Computed values

## K3ReH6 (space group Fm-3m), Sr(K) (6-fold site), 1-in-12 replacement
r²SCAN results
remark: doubtful: the cells may differ in a second way, such as a distortion that only some of them made, so their differences needn't come from the stated change
theoretical largest energy gap near the Fermi level: 0.997 eV

## LaCoGe3 (space group I4mm), (100) face, d_slab = 8.6 Å
HSE03 results
theoretical VBM–CBM gap: 0.00 eV
lab value: bulk LaCoGe3 (I4mm): band gap = 0 eV (a metal, no gap)

## KGdTe4 (space group P4/nbm), (100) surface, 10.1 Å film
HSE results
maximum spin magnetic moment on a single atom: 7.108 μB

## ThAsS (space group P4/nmm), (101) face, d_slab = 7.2 Å
r2SCAN+D4 results
electronic DOS in a window of about ±0.2 eV centered on the Fermi energy: 0.426 states/eV per atom

## CaZnSn (space group F-43m)
r2SCAN+D3(BJ)-ATM results
formation energy from the elements: -0.54 eV per atom

## Cs2LiPO4 (space group Cmc2_1), Vac(Cs)^0 (7-fold site), 32-atom supercell, elemental reference states
GGA-PBEsol results
E_f: 4.15 eV

## Mn2Co3Al (space group Cmmm), (010) face, d_slab = 5.9 Å
optB88-vdW results
electronic DOS in a window of about ±0.2 eV centered on the Fermi energy: 1.018 states/eV per atom
spin polarization around the Fermi energy: 13.09 %
maximum spin magnetic moment on a single atom: 3.033 μB

## FeCo5 (space group P-62m), Mn(Fe), 1-in-6 replacement
GGA-PBEsol results
remark: doubtful
electronic DOS in a window of about ±0.4 eV centered on the Fermi energy: 1.218 states/eV per atom
spin polarization around the Fermi energy: -25.95 %
total magnetic moment per cell: 53.94 μB
maximum spin magnetic moment on a single atom: 2.461 μB

## PdIn2, (111) slab, approximately 7 Å thick, with Cd on the outermost In sites
GGA-PBEsol results
average nearest-neighbor distance ⟨dNN⟩: 2.696 angstrom
thickness between the outermost atoms: 4.988 angstrom
separation between a replacement atom and the closest atom in the rest of the thin film: 2.715 angstrom

## HgZn3S3Se (space group R3m), (11-20) face, d_slab = 3.9 Å
HSE results
ionization potential: 6.53 eV

## zinc-blende beryllium sulfide (space group F-43m)
GGA-PBEsol results
theoretical largest energy gap near the Fermi level: 2.908 eV
theoretical E_gap (HOMO-LUMO): 2.908 eV
lab value: band gap = 5.5 eV

## Mg3PdAl3Ge2 (space group P-62m), (10-10) face, d_slab = 5.8 Å
LDA results
electronic DOS in a window of about ±0.2 eV centered on the Fermi energy: 0.381 states/eV per atom

## MgZr2Mo (space group P4/mmm)
mBEEF results
remark: doubtful: it includes the strain energy of another functional's geometry
formation energy from the elements: -0.04 eV per atom

## InSe3 (space group P1), 2D form, 1-layer-thick film
mTASK results
remark: doubtful
ionization potential: 5.36 eV

## Ti5Cu3Al2 (space group P3m1), neutral Ti vacancy (site 2 of 5), 40-atom cell, from the pure elements
PET-OMAD-S (machine-learned potential) results
E_f: 1.82 eV

## YNi4As2 (space group P4_2/mnm), (001) face, d_slab = 9.3 Å
HSE results
electronic DOS in a window of about ±0.2 eV centered on the Fermi energy: 0.545 states/eV per atom